rev-vdW-DF2 run on WMoSeTe2S (space group P3m1), +1.5% biaxial strain in the (0001) plane finished: volume = 22.5 Å³/atom
MACE-MPA-0+D3(BJ) (machine-learned potential) run on AuAgO8Br2 (space group R3m), pressurized to 3 GPa finished: volume = 17.5 Å³/atom
vdW-DF2 run on MgCu (space group P4mm) finished: volume = 16.6 Å³/atom
SCAN run on cubic Li3Sb finished: volume = 17.5 Å³/atom; vs measured: volume 17.64 Å³/atom (diffraction)
rev-vdW-DF2 run on TaAsF (space group P3m1) finished: volume = 16.5 Å³/atom
GFN1-xTB (tight binding) run on TaWMo2Se8 (space group Cm), +1.5% strain applied along the [010] axis finished: volume = 19.3 Å³/atom
GGA-PBE run on PtCo3GeSi3 (space group Pm), -1.2% (001) biaxial strain finished: volume = 12.8 Å³/atom
SevenNet-0 (machine-learned potential) run on Ag5CuSn2 (space group Pm), -3% strain applied along the [100] axis finished: volume = 18.6 Å³/atom
GGA-PBE run on SnGe3SeTe3 (space group Cm) finished: volume = 28.1 Å³/atom
SCAN run on A15 Mo3Ga finished: volume = 15.0 Å³/atom; vs measured: volume 15.11 Å³/atom (300 K, diffraction)
vdW-DF-cx run on SnGeO3 (space group C2/m), -1.5% biaxial strain in the (001) plane finished: volume = 13.4 Å³/atom
MACE-MPA-0 (machine-learned potential) run on Ga3AsSb2 (space group Imm2), +2.4% (001) biaxial strain finished: volume = 28.3 Å³/atom
GFN1-xTB (tight binding) run on AlB5N6 (space group Amm2) (remark: doubtful: it relaxed to a cell whose proportions differ from the given one's by over 8%) finished: volume = 10.9 Å³/atom
GGA-PBEsol run on MgHfO3 (space group R32) finished: volume = 11.3 Å³/atom
PET-MAD-S 1.6 (machine-learned potential) run on TiW (space group Cmmm), +1.2% strain applied along the [001] axis finished: volume = 16.2 Å³/atom
r²SCAN+rVV10 run on orthorhombic ZnSb (space group Pbca), -1% strain applied along the [100] axis finished: volume = 23.9 Å³/atom; vs measured: unstrained ZnSb (Pbca): volume 24.41 Å³/atom (diffraction)
PET-OMat-S (machine-learned potential) run on cubic double perovskite Ba2FeMoO6, +0.75% strain applied along the [111] axis finished: volume = 14.0 Å³/atom; vs measured: unstrained Ba2FeMoO6 (Fm-3m): volume 13.13 Å³/atom (diffraction)
GFN1-xTB (tight binding) run on alpha-Ga2O3, +0.5% (0001) biaxial strain finished: volume = 10.5 Å³/atom; vs measured: unstrained Ga2O3 (C2/m): volume 10.44 Å³/atom (273 K, diffraction)
GGA-PBEsol run on Ni3TeO6 (space group R3), +1% (0001) biaxial strain finished: volume = 10.3 Å³/atom; vs measured: unstrained Ni3TeO6 (R3): volume 10.34 Å³/atom (diffraction)
GGA-PBEsol run on NiAs-type PtBi (space group P63/mmc) finished: volume = 22.6 Å³/atom; vs measured: volume 22.13 Å³/atom (diffraction)
r²SCAN run on T2-Mo5B2Si, pressurized to 7.5 GPa finished: volume = 12.3 Å³/atom; vs measured: Mo5B2Si (I4/mcm) at ambient pressure: volume 12.46 Å³/atom (diffraction)
PET-OMat-S (machine-learned potential) run on Sc2Sn2O7 (space group Fd-3m), pressurized to 3 GPa finished: volume = 11.9 Å³/atom
PW91 run on rhombohedral Al4C3, -1.6% (0001) biaxial strain finished: volume = 11.4 Å³/atom; vs measured: unstrained Al4C3 (R-3m): volume 11.42 Å³/atom (diffraction)
r²SCAN run on Ru2Nb3N5 (space group R-3m), pressurized to 12 GPa finished: volume = 10.0 Å³/atom
SevenNet-l3i5 (machine-learned potential) run on NaCl-type YAs finished: volume = 24.9 Å³/atom; vs measured: volume 24.21 Å³/atom (diffraction)
GGA-PBEsol run on NbOSe (space group Cmmm) finished: volume = 16.3 Å³/atom
rigid-ion Morse (force field) run on hexagonal Gd2O3 (space group P-3m1) finished: volume = 14.9 Å³/atom; vs measured: Gd2O3 (Ia-3): volume 15.70 Å³/atom (diffraction)
PET-MAD-S 1.6+D3(BJ) (machine-learned potential) run on Ga3PAs2 (space group P3m1), P3m1 order with 17% unlike pairs finished: volume = 21.6 Å³/atom
SevenNet-l3i5 (machine-learned potential) run on W3TaGe2Si6 (space group C2/m) finished: volume = 14.4 Å³/atom
MACE-MPA-0 (machine-learned potential) run on TaRu2Ag (space group Fm-3m) finished: volume = 15.7 Å³/atom
LDA run on ThIr (space group Cmcm) finished: volume = 22.5 Å³/atom
GGA-PBE run on YNi2B2C (space group I4/mmm), at 10 GPa finished: volume = 10.4 Å³/atom